DFT results

WFeO4Cl (P4/nmm) by HSE06+D3 → calculated least direct gap 3.75 eV, density 4.90 g/cm³, energy above competing phases 0 meV/atom
cubic zinc hexafluorozirconate by hybrid DFT (HSE06) → calculated least direct gap 8.69 eV
zircon-type hafnium silicate by r2SCAN0 → calculated least direct gap 8.88 eV, density 7.04 g/cm³, energy above competing phases -44 meV/atom; vs measured: density = 7 g/cm³ (hafnon, zircon type)
A-site-ordered perovskite calcium copper titanate by hybrid DFT (HSE06) → calculated least direct gap 3.37 eV, density 5.09 g/cm³, energy above competing phases 10 meV/atom; vs measured: smallest direct gap = 2.2 eV (powder, optical absorption at room temperature)